According to r2SCAN, a (211)-oriented BiCu2O4 surface (space group #88) (remark: may be polar) has a surface energy of 0.85 J/m^2.

According to r2SCAN, a (211)-oriented B2 LuRh surface has a work function Φ of 3.27 eV.

According to r2SCAN+rVV10, K2Li2SnTe4 (space group #72) has a volume per atom of 33.1 Å³ per atom.

According to r2SCAN+U, YbVO3 (space group #2) has a largest local moment of 1.41 μB, a saturation magnetization of 0.21 T and an abs(P(EF)) of 100 %. Measurements on YbVO3 (distorted perovskite, Pnma) find an ordered moment of 1.2 μB (for V, 4.2 K, neutron diffraction).

At the r2SCAN level, Mn15Ni16Zn (space group Fm-3m) shows a net magnetic moment μ of 2.26 μB per atom.

At the HSE06 with spin-orbit coupling where it matters, over all directions level, BTON (space group #123) shows an electron band mass of 0.39 m0.

At the r2SCAN level, Ta4Mo3Rh (space group #47) shows a net magnetic moment μ of 0.00 μB per atom.

At the a calculation of effective masses (r2SCAN on HSE06's structure, without spin-orbit coupling) level, CdZn2S3 (space group Cc) shows a VB1–VB2 splitting at the VBM of 0.00 eV.

At the r2SCAN+rVV10, averaged at 300 K level, Ba2(O2)F2 (space group #12) shows an avg. mh* of 3.51 m0.

At the r2SCAN+rVV10 level, 2H-CdI2 (space group P-3m1) shows a modulus of rigidity (G) of 9 GPa and an E of 24 GPa. Measurements on it find a shear modulus of 8.51 GPa (CdI2 type, 298 K, Hill average of single-crystal elastic constants, Brillouin scattering).

According to r2SCAN, LaMgAl4 (space group F-43m) has a transport spin polarisation Pt (negative for minority spin) of 0.00 %, a lowest plasma frequency ωp along any direction of 3.88 eV, a largest plasma energy ħω_p along any direction of 3.88 eV, a product of bulk resistivity and electron mean free path of 13.1 10⁻¹⁶ Ω m², a ρλ along the best axis of 13.1 10⁻¹⁶ Ω m² and a ρλ figure of merit along the least favorable axis of 13.1 10⁻¹⁶ Ω m².

According to r2SCAN, neodymium tin oxide (space group #227) has a modulus of rigidity (G) of 95 GPa and an E of 242 GPa.

At the r2SCAN level, Tb3CoO6 (space group #36) shows a mass per unit volume of 7.83 g/cm^3 and an energy above the lowest-energy combination of other phases of 40 meV per atom.

At the r2SCAN level, a (102)-oriented CdIn2SnN4 surface (space group #121) shows a surface energy of 1.54 J/m^2.

According to r2SCAN+rVV10, a (11-1)-oriented LaCuSe2 surface (space group #14) has an ionization energy of 4.95 eV.

According to the study of doping limits (r2SCAN, against HSE06's band edges), KLaSiSe4 (space group #4) has an n-type doping limit (E_CBM − EF) of 0.884 eV.

According to r2SCAN+U, Cu7Cr8SbO32 (space group #2) has a bulk modulus of 56 GPa.

According to RPBE, a (001)-oriented Mn2FeSn3 surface (space group #65) has a DFT-RPBE adsorption energy E_ads of O of -0.50 eV, a CO adsorption energy (RPBE) of -1.61 eV and an E_ads(O) − E_ads(CO) (RPBE) of 1.12 eV.

According to r2SCAN+rVV10, NdHBr2 (space group #194) has an energy of exfoliation of 13.2 meV/Å^2 and an exfoliation energy without dispersion correction of 2 meV/Å^2.

According to r2SCAN+rVV10, the (010) surface of Co8Pt (space group Cmcm) has a work function Φ of 4.82 eV.

At the r2SCANh level, Ba15MgTe8O40 (space group #1) shows a calculated minimum vertical gap between the valence and conduction bands of 4.02 eV, a calculated energy gap including spin-orbit interaction of 4.02 eV, a mass per unit volume of 6.27 g/cm^3 and an energy above the lowest-energy combination of other phases of 60 meV per atom.

At the RPBE level, the (210) surface of TiRhSi (space group Pnma) shows a CO adsorption energy (RPBE) of -1.46 eV.

According to HSE06, La2HfO5 (space group #62) has a calculated band gap Eg of 5.57 eV.

At the r2SCAN+rVV10 level, Cd5TeSe4 (space group #44) shows a calculated band gap Eg of 0.80 eV. As measured, CdSe0.8Te0.2 (alloy, P63mc) has a band gap of 1.56 eV (film, optical absorption).